Simulation summary

[M11] CrCsSO6 [P312, #149], moments aligned in the same direction: theoretical E_gap = 7.45 eV
[PBEsol] IrCsF6 [R-3m, #166], ε_[0001] = -0.75%, uniaxial: V/N = 18.2 Å³ per atom
[PBEsol] Ta5C6 [Cmmm, #65]: formation energy = -0.20 eV per atom
[PET-OMat-S (machine-learned potential)] WYN3 [R3c, #161]: G_Hill = 50.12 GPa, polycrystalline Young's modulus (Hill) = 136.9 GPa, elastic stiffness c11 = 360.0 GPa, elastic stiffness c12 = 164.7 GPa, elastic stiffness c13 = 91.99 GPa, elastic stiffness c33 = 203.8 GPa
[vdW-DF-cx] antifluorite Mg2C: V/N = 13.9 Å³ per atom
[SevenNet-0 (machine-learned potential)] Ru3As [Pm-3n, #223]: V/N = 14.1 Å³ per atom
[PBE0] C17H22B10 [P-1], at 0.5 GPa: theoretical E_gap = 3.39 eV
[r2SCAN] V2MgP2O10 [C2/m, #12], ε_[010] = +2%, uniaxial: maximum local spin moment = 1.048 μ_B, ΔE vs. the undeformed cell = 3.589 meV/atom, uniaxial stress σ (positive in tension) = 5.185 GPa
[r2SCAN] AlZnY [P63/mmc, #194], -3.6% biaxial strain parallel to (0001): out-of-plane strain normal to (0001) = 3.892 %
[LDA] TiRh3 [Pm-3m], +3.6% biaxial strain in the (110) plane, other dimensions held (remark: doubtful: the k-mesh, or the interpolation on it, may be too coarse): density of states N(E) averaged over approximately EF ± 0.2 eV = 1.079 states/eV per atom
[PBEsol] CaO6Br2 [C2/c, #15]: formation energy = -0.77 eV per atom [observed: CaO6Br2 (phase not stated): formation enthalpy -685.8 kJ/mol (298.15 K)]
[MACE-MPA-0 (machine-learned potential)] MgPt3 [I4/mmm, #139]: V/N = 15.6 Å³ per atom [observed: MgPt3 (P4/mmm): volume 14.00 Å³/atom (diffraction)]
[r2SCAN+D3(BJ)] C6H4F8N2O6 [P-1]: V/N = 10.5 Å³ per atom [observed: volume 11.69 Å³/atom (293 K, diffraction)]
[PBEsol] Fe2UGe2 [I4/mmm, #139] (remark: doubtful): D_calc = 10.93 g/cm3, average nearest-neighbor distance = 2.452 Å, cell parameter a = 3.986 Å, unit-cell parameter c = 9.469 Å, average nearest-neighbor distance at the 4-coordinate Fe site = 2.297 Å [observed: a = 4.024, c = 9.964 Å (ThCr2Si2 type)]
[LDA] HfSr2S4 [Pbam, #55]: electron effective mass m* = 0.53 m_e
[r2SCAN] Ti3Zr2Ge4 [P21/c, #14], +0.8% biaxial strain parallel to (001): distance from germanium to the furthest atom in its first coordination sphere = 2.989 Å, out-of-plane strain normal to (001) = -0.409 %
[MACE-MPA-0 (machine-learned potential)] SnFeMn [Pnma, #62], -3.6% biaxial strain parallel to (001): ΔE vs. the undeformed cell = 21.05 meV/atom, average in-plane stress (tensile positive) = -4.664 GPa
[r2SCAN] Co2CuAl [P4/mmm] (remark: doubtful: it relaxed to a cell whose proportions differ from the given one's by over 8%): density of states N(E) averaged over approximately EF ± 0.2 eV = 0.618 states/eV per atom, Fermi velocity averaged over the Fermi surface = 3.866 10⁵ m/s, degree of spin polarisation around EF = -55.68 %, elastic stiffness c11 = 196.1 GPa, elastic stiffness c12 = 227.3 GPa, elastic stiffness c13 = 105.6 GPa
[HSE06] Co4Y2SiGe [Amm2, #38], ↑↓↑↓ spin stacking of (100) planes: total magnetic moment per atom = 0.00 μB per atom
[PBEsol] AlNiLa2O6 [R-3, #148], ↑↓↑↓ spin stacking of (10-11) planes: total magnetic moment per atom = 0.00 μB per atom
[PET-OMAD-S (machine-learned potential)] ordered PbSe0.5Te0.5 [R-3m, #166]: total energy with respect to the Imma-ordered phase = -12.94 meV/atom
[PET-OMat-S (machine-learned potential)] SnGe5Te6 [P2/m, #10]: incompressibility = 43 GPa
[MACE-MPA-0 (machine-learned potential)] Ru3Ni2Al5 [P2/m]: V/N = 13.0 Å³ per atom
[PET-MAD-S 1.6 (machine-learned potential)] GaCu2Sc2 [P4/mbm, #127]: V/N = 16.8 Å³ per atom
[LAK] AgYSSe [P21, #4], pressure: 8 GPa: reciprocal of the direction-averaged inverse hole effective mass = 0.508 m_e
[r2SCAN] Hf4C2AsS [P-6m2, #187]: 589 nm reflectivity = 43.50 %, refractive index at 589 nm = 2.869, extinction coefficient κ (λ = 589 nm) = 2.311, refractive index at 193 nm = 2.192, extinction coefficient κ (λ = 193 nm) = 1.727
[AM05] ZnPb2Se2Te [I-4m2, #119]: V/N = 34.6 Å³ per atom
[PET-OMAD-S (machine-learned potential)] Hf3Ta5 [P4/mmm, #123]: V/N = 19.0 Å³ per atom
[SevenNet-l3i5 (machine-learned potential)] moissanite-6H (SiC), initial symmetry P63mc, configuration 2: V/N = 10.5 Å³ per atom [observed: volume 10.36 Å³/atom (6-layer polytype, diffraction)]
[optB88-vdW] Ag2Ba3Sb4 [C2/m, #12] (remark: doubtful: it includes the strain energy of another functional's geometry): formation energy = -0.70 eV per atom
[SOGGA] Cu2Ag2Co3 [C2/m, #12] (remark: doubtful: it includes the strain energy of another functional's geometry): formation energy = 0.20 eV per atom
[r2SCAN] Sn5C [Fmmm, #69]: formation energy = 0.72 eV per atom